{"formula": "AlIn", "sg": "P4/mmm", "xc": "DFT-PBE", "c-axis resistivity scaling figure of merit (ρ0λ) [10⁻¹⁶ Ω m²]": 5.117}
{"formula": "In3GaSe4", "sg": "Pm", "xc": "PBE+D3(BJ)", "bulk modulus B [GPa]": 28}
{"formula": "Au(110) surface", "case": "4.3 Å thick film", "experiment": "work function = 5.2 eV (fcc, single crystal, (110) face)", "xc": "DFT-PBEsol", "workfunction [eV]": 5.19}
{"formula": "L12 Fe3Ni(111) surface", "case": "8.0 Å thick film", "xc": "DFT-PBEsol", "surface energy σ [J/m2]": 2.56}
{"formula": "LiAuSn2(10-10) surface", "sg": "P-3m1", "case": "7.5 Å thick film", "xc": "DFT-PBEsol", "workfunction [eV]": 3.58}
{"formula": "Zr2InC MAX phase", "sg": "P63/mmc", "case": "Ge substitutional on In, 1-in-8 replacement", "xc": "DFT-r2SCAN", "density of states within about 0.4 eV of the Fermi energy [states/eV per atom]": 0.287}
{"formula": "WGeSi", "sg": "Cmmm", "xc": "DFT-PBEsol", "wavenumber of the lowest-lying optical phonon at the Brillouin zone centre (negative if imaginary) [cm^-1]": 127.3}
{"formula": "WSiC2(11-20) surface", "sg": "P3m1", "case": "9.3 Å thick film", "xc": "DFT-PBEsol", "mean nearest-neighbor separation [Å]": 1.894, "vertical distance between the film's topmost and bottommost nuclei [Å]": 7.934, "closest atom–atom distance [Å]": 1.808}
{"formula": "CaSnSiO5", "sg": "C2/c", "experiment": "volume = 12.17 Å³/atom (diffraction)", "xc": "rigid-ion Morse (force field)", "volume per atom [Å^3/atom]": 12.5}
{"formula": "Al4PAs3", "sg": "Amm2", "case": "Ge substituting for P, 1 in 8", "xc": "DFT-r2SCAN", "calculated maximum bandgap in the neighbourhood of the Fermi energy [eV]": 1.539, "calculated HOMO-LUMO energy gap ΔEHL [eV]": 0.000}
{"formula": "CrMn2Te3", "sg": "P-1", "case": "Li substitutional on Cr, 1-in-4 replacement", "xc": "SevenNet-l3i5 (machine-learned potential)", "substitution energy E_sub [eV]": -1.58}
{"formula": "CdCuGe", "sg": "Ima2", "case": "Bi substitutional on Ge, 1-in-8 replacement", "xc": "DFT-PBEsol", "density of states within about 0.4 eV of the Fermi energy [states/eV per atom]": 0.350}
{"formula": "MoSSe", "case": "free-standing 2D crystal", "xc": "DFT-PBE", "a-axis lattice constant [Å]": 3.249, "vertical height h between the lowest and highest atoms [Å]": 3.234}
{"formula": "PbCdTe2", "sg": "R-3m", "xc": "MACE-MPA-0 (machine-learned potential)", "isotropic shear modulus μ (Hill approximation) [GPa]": 16.04, "VRH Young's modulus [GPa]": 42.70, "elastic tensor component C11 [GPa]": 62.20, "elastic tensor component C12 [GPa]": 34.01, "elastic tensor component C13 [GPa]": 30.86, "elastic tensor component C33 [GPa]": 62.30}
{"formula": "eta-AuSn4", "sg": "Ccce", "case": "Ag substitutional on Au, 25% Ag substitution", "xc": "PBE+D3", "density of states within about 0.4 eV of the Fermi energy [states/eV per atom]": 0.421}
{"formula": "PbSi3C3Sn", "case": "free-standing 2D crystal", "xc": "vdW-DF", "remark": "doubtful", "workfunction [eV]": 4.49}
{"formula": "In4Te2SeS", "case": "free-standing 2D crystal", "xc": "DFT-HSE06", "remark": "doubtful", "electron affinity [eV]": 3.84}
{"formula": "SnSi5", "sg": "P-3m1", "case": "P substitutional on Si (site 3 of 5), 10% P substitution", "xc": "DFT (LDA)", "density of states within about 0.4 eV of the Fermi energy [states/eV per atom]": 0.158}
{"formula": "Sn3Ge5", "sg": "P-43m", "xc": "DFT-PBEsol", "aggregate compressional wave velocity VP [km s⁻¹]": 4.240, "shear sound speed (polycrystalline) [km s⁻¹]": 2.428, "Debye characteristic temperature from elastic data [K]": 266.5}
{"formula": "MoNi3", "sg": "Pmmn", "xc": "DFT-r2SCAN", "density of states within about 0.2 eV of the Fermi energy [states/eV per atom]": 0.760}
{"formula": "t-Te(10-11) surface", "case": "19.2 Å thick film", "xc": "WC", "remark": "doubtful: it includes the strain energy of another functional's geometry", "surface energy σ [J/m2]": 0.30}
{"formula": "KYS2(11-20) surface", "sg": "R-3m", "case": "6.1 Å thick film", "xc": "AM05", "surface energy σ [J/m2]": 0.79}
{"formula": "TiSbSe2Te2", "sg": "Pm", "case": "free-standing 2D crystal, 2-layer slab", "xc": "PBE+D3(BJ)", "energy of cleavage [J/m2]": 0.48}
{"formula": "Sn2GeSe6", "sg": "P-31m", "xc": "HSE06@PBE", "calculated Eg^dir [eV]": 0.962}
{"formula": "zinc-blende HfC(110) surface", "case": "10.7 Å thick film", "xc": "revTPSS", "ionization potential (IP) [eV]": 3.14}
{"formula": "MgScGaO4", "sg": "R3m", "xc": "DFT-PBE", "remark": "doubtful: it includes the strain energy of another functional's geometry", "E_form [eV per atom]": -2.63}
{"formula": "Co4SiGe3", "sg": "R3", "xc": "SevenNet-l3i5+D3(BJ) (machine-learned potential)", "E_form [eV per atom]": -0.43}
{"formula": "Pt3Au(111) surface", "sg": "Pm-3m", "case": "4.6 Å thick film", "xc": "EAM (force field)", "surface energy σ [J/m2]": 1.69}
{"formula": "CuAu-type NaBi", "experiment": "formation enthalpy = -0.338 eV/atom (298 K)", "xc": "DFT-PBE", "E_form [eV per atom]": -0.31}
{"formula": "Ge5C3", "sg": "P-43m", "xc": "PET-OMat-S (machine-learned potential)", "polycrystalline Poisson's ratio ν (Hill average)": 0.213, "calculated Vickers hardness (empirical relation) [GPa]": 13.43, "aggregate compressional wave velocity VP [km s⁻¹]": 6.580, "shear sound speed (polycrystalline) [km s⁻¹]": 3.975, "Debye characteristic temperature from elastic data [K]": 533.9}
{"formula": "cristobalite SiO2(100) surface", "sg": "P41212", "case": "4.9 Å thick film", "experiment": "SiO2 (amorphous): ionisation energy = 9.4 eV", "xc": "MS2", "ionization potential (IP) [eV]": 8.75}
{"formula": "MgSn2Br6", "sg": "P-31m", "xc": "DFT-PBEsol", "elastic tensor component C33 [GPa]": 43.91, "elastic tensor component C44 [GPa]": 18.22, "polycrystalline Poisson's ratio ν (Hill average)": 0.352, "aggregate compressional wave velocity VP [km s⁻¹]": 3.256, "shear sound speed (polycrystalline) [km s⁻¹]": 1.556, "Debye characteristic temperature from elastic data [K]": 166.4}